Simulation summary

When LaLuO3 (Pnma) is measured, the optical gap is 5.6 eV (at an unstated temperature, on a single crystal). HSE06@PBE gives trigonal LaLuO₃ in P3m1 (+2% equibiaxial strain in (0001), other strain components zero) a calculated band gap of 5.9 eV.
LDA predicts that hexagonal Ag₄BiIn in P6̄m2 has a calculated band gap of 0.0 eV.
rSCAN gives hexagonal B₂NP in P6̄m2 (P = 6 GPa) a calculated band gap of 0.5 eV.
PBE predicts that rhombohedral LiNaNbO₆Ta in R3 (-2.4% isotropic strain within the (0001) plane) has a calculated band gap of 3.3 eV.
In the lab, GaP (P63mc) shows a band gap of 2.19 eV (nanostructure, film, 10 K, photoluminescence excitation). PBEsol gives 2H-GaP (uniaxial [112̄0] strain of +0.5%) a calculated band gap of 1.2 eV.
HSE06 gives monoclinic Ga₂InN₆Sc₃ in C2/c a calculated band gap of 2.8 eV.
Experiment gives unstrained Ba2NbO6Y (Fm-3m) a band gap of 3.8 eV (powder, diffuse reflectance). RPBE gives cubic Ba₂NbO₆Y in Fm3̄m (+1.5% equibiaxial strain in (110), other strain components zero) a calculated band gap of 3.0 eV.
In experiments on BC2N (phase not stated), the band gap is 2.0 eV. PBE gives orthorhombic BC₂N in P222₁ a calculated band gap of 2.1 eV.
In experiments on BiLiO3 (Pccn), the optical gap is 1.7 eV (diffuse reflectance). r²SCAN predicts that rhombohedral BiLiO₃ in R3̄c has a calculated band gap of 0.9 eV.
PBE gives tetragonal EuGe₂Zn₂ in P4/nmm (strained +1.5% in shear between [110] and [001]) a calculated band gap of 0.0 eV.
r²SCAN0 gives cubic ordered Cd₀.₂₅Zn₀.₇₅Te in P4̄3m a calculated band gap of 3.0 eV.
vdW-DF-cx predicts that trigonal MoS₃SeTa in P3m1 has a calculated band gap of 0.0 eV.